Calculated properties

compound, space group, system, theory, result, experiment
RbCdBr₃, Pm3̄m, -, DFT (r2SCAN), a-axis length 5.509 Å; density 4.347 g/cm^3; average nearest-neighbor distance 2.983 Å; minimum pair distance r_min around Cd sites 2.754 Å, "RbCdBr3 (NH4CdCl3 type, Pnma): density 4.68 g/cm³"
MgHg₄S₅, I4̄, -, DFT (r2SCAN), a-axis length 9.290 Å; c-axis lattice parameter 5.879 Å; density 6.461 g/cm^3; average nearest-neighbor distance 2.507 Å; shortest S nearest-neighbour distance 2.449 Å; first-shell S bond distance (max.) 2.576 Å, -
Cu₂CoMnO₄, I4̄m2, +1% biaxial strain in the (001) plane, DFT-PBEsol, a-axis length 4.099 Å; c-axis lattice parameter 8.972 Å; density 6.720 g/cm^3; average nearest-neighbor distance 1.977 Å; shortest Co nearest-neighbour distance 1.931 Å; first-shell Co bond distance (max.) 2.069 Å, -
CoNiO₂, P2/m, -, DFT-PBE, a-axis length 3.032 Å; lattice parameter b 2.896 Å; c-axis lattice parameter 4.253 Å; density 6.654 g/cm^3; average nearest-neighbor distance 2.096 Å; conventional-cell β 90.13 degrees, -
NaAgMnO₂, Cccm, -, PBE+U, a-axis length 9.019 Å; lattice parameter b 9.443 Å; c-axis lattice parameter 7.210 Å, -
FeNi₂, I4/mmm, -, DFT-PBE, a-axis length 2.514 Å; c-axis lattice parameter 10.59 Å; density 8.598 g/cm^3; average nearest-neighbor distance 2.503 Å, "FeNi2 (awaruite, Pm-3m): density 8.1 g/cm³ (natural mineral, specific gravity, minor Co, S and SiO2)"
HfTaNb₂N₄, P2/m, at 2.5 GPa, DFT (LDA), a-axis length 5.346 Å; lattice parameter b 3.100 Å; c-axis lattice parameter 5.348 Å; density 11.96 g/cm^3; average nearest-neighbor distance 2.171 Å; shortest N nearest-neighbour distance 2.157 Å, -
FeB, Pnma, -2% biaxial strain in the (010) plane, DFT-PBEsol, a-axis length 5.213 Å; lattice parameter b 3.019 Å; c-axis lattice parameter 3.879 Å; density 7.251 g/cm^3; average nearest-neighbor distance 1.948 Å; shortest Fe nearest-neighbour distance 2.074 Å, "FeB (Pnma): a = 5.51, b = 2.95, c = 4.06 Å (powder, room-temperature XRD, on the paper's own axes); unstrained FeB (Pnma): density 6.75 g/cm³"
Cr₂NbMoN₄, P3m1, +1% biaxial strain in the (0001) plane, DFT-PBEsol, a-axis length 2.809 Å; c-axis lattice parameter 10.77 Å; density 7.871 g/cm^3; average nearest-neighbor distance 2.081 Å; shortest Cr nearest-neighbour distance 2.030 Å; first-shell Cr bond distance (max.) 2.077 Å, -
wurtzite SiC, -, +1.5% biaxial strain in the (0001) plane, DFT-PBEsol, a-axis length 3.122 Å; c-axis lattice parameter 5.032 Å; density 3.136 g/cm^3; average nearest-neighbor distance 1.901 Å; shortest C nearest-neighbour distance 1.901 Å; first-shell C bond distance (max.) 1.904 Å, "unstrained SiC (2H wurtzite, P63mc): density 3.2 g/cm³ (single crystal, X-ray density, X-ray diffraction); unstrained SiC (2H, P63mc): a = 3.08 Å (approximate value)"
CaCd₂ZnO₄, Pm, -, DFT-PBE, a-axis length 5.682 Å; lattice parameter b 3.610 Å; c-axis lattice parameter 6.241 Å; density 5.114 g/cm^3; average nearest-neighbor distance 2.115 Å; conventional-cell β 90.48 degrees, -
CdHgBeTe₃, P3m1, +1.5% uniaxial strain along [1-100], DFT-PBE, a-axis length 4.497 Å; c-axis lattice parameter 11.00 Å; density 6.139 g/cm^3; average nearest-neighbor distance 2.656 Å; shortest Te nearest-neighbour distance 2.423 Å; first-shell Te bond distance (max.) 2.839 Å, -
Ga₃NAsSb, P3m1, -, DFT-PBEsol, a-axis length 3.842 Å; c-axis lattice parameter 19.21 Å; density 5.679 g/cm^3; average nearest-neighbor distance 2.252 Å, -
TaSi₂C₃, P3m1, -2.4% biaxial strain in the (0001) plane, DFT (r2SCAN), a-axis length 3.096 Å; c-axis lattice parameter 16.18 Å; density 6.756 g/cm^3; average nearest-neighbor distance 1.921 Å; shortest Ta nearest-neighbour distance 2.025 Å; first-shell Ta bond distance (max.) 2.158 Å, -
CuCo₂CrO₄, C2/m, -, DFT-PBEsol, a-axis length 11.48 Å; lattice parameter b 2.848 Å; c-axis lattice parameter 4.919 Å; density 6.207 g/cm^3; average nearest-neighbor distance 1.882 Å; conventional-cell β 98.25 degrees, -
Zr2TaNbS4Se4, -, sheet, DFT (r2SCAN), a-axis length 7.162 Å; lattice parameter b 12.48 Å; average nearest-neighbor distance 2.535 Å; z_max − z_min of the atomic positions 3.115 Å; shortest Se nearest-neighbour distance 2.600 Å; first-shell Se bond distance (max.) 2.698 Å, -
PdNi2, Immm, +1.5% uniaxial strain along [001], DFT-PBE, a-axis length 2.652 Å; lattice parameter b 3.528 Å; c-axis lattice parameter 8.049 Å; density 9.871 g/cm^3; average nearest-neighbor distance 2.547 Å; shortest Pd nearest-neighbour distance 2.614 Å, -
NbTi3O8, C2/m, +1.2% biaxial strain in the (001) plane, DFT-PBE, a-axis length 9.525 Å; lattice parameter b 6.057 Å; c-axis lattice parameter 4.638 Å; density 4.524 g/cm^3; average nearest-neighbor distance 1.994 Å; shortest Nb nearest-neighbour distance 2.005 Å, -
Zr₃Ti₅Si₈, Pmm2, -, DFT-PBE, a-axis length 3.716 Å; lattice parameter b 7.567 Å; c-axis lattice parameter 9.188 Å; density 4.741 g/cm^3; average nearest-neighbor distance 2.653 Å; shortest Si nearest-neighbour distance 2.600 Å, -
AlGa₃O₆, R3, -1.5% biaxial strain in the (0001) plane, DFT-PBE, a-axis length 4.926 Å; c-axis lattice parameter 13.64 Å; density 5.772 g/cm^3; average nearest-neighbor distance 1.911 Å; shortest O nearest-neighbour distance 1.881 Å; first-shell O bond distance (max.) 2.115 Å, -
CeNiSn, P63/mmc, -, DFT (r2SCAN), a-axis length 4.450 Å; c-axis lattice parameter 7.696 Å; density 7.991 g/cm^3; average nearest-neighbor distance 2.782 Å; shortest Sn nearest-neighbour distance 2.569 Å; first-shell Sn bond distance (max.) 2.569 Å, -
orthorhombic LaTaO₄, -, +1.2% biaxial strain in the (001) plane, DFT-PBEsol, a-axis length 3.992 Å; lattice parameter b 14.84 Å; c-axis lattice parameter 5.539 Å; density 7.771 g/cm^3; average nearest-neighbor distance 2.027 Å; shortest Ta nearest-neighbour distance 1.916 Å, "LaTaO4 (Cmc21): a = 3.935, b = 14.757, c = 5.633 Å (diffraction, on the paper's own axes)"
cubic perovskite SrFeO₃, -, -, DFT-PBEsol, a-axis length 3.796 Å; density 5.814 g/cm^3; average nearest-neighbor distance 2.055 Å, "a = 3.869 Å (perovskite, cubic or pseudocubic cell), density 5.488 g/cm³ (perovskite, from unit-cell volume)"
Au₈O₃S, P4̄2m, +1.6% biaxial strain in the (001) plane, DFT-PBEsol, a-axis length 4.857 Å; c-axis lattice parameter 9.496 Å; density 12.27 g/cm^3; average nearest-neighbor distance 2.059 Å; shortest S nearest-neighbour distance 2.223 Å; first-shell S bond distance (max.) 2.223 Å, -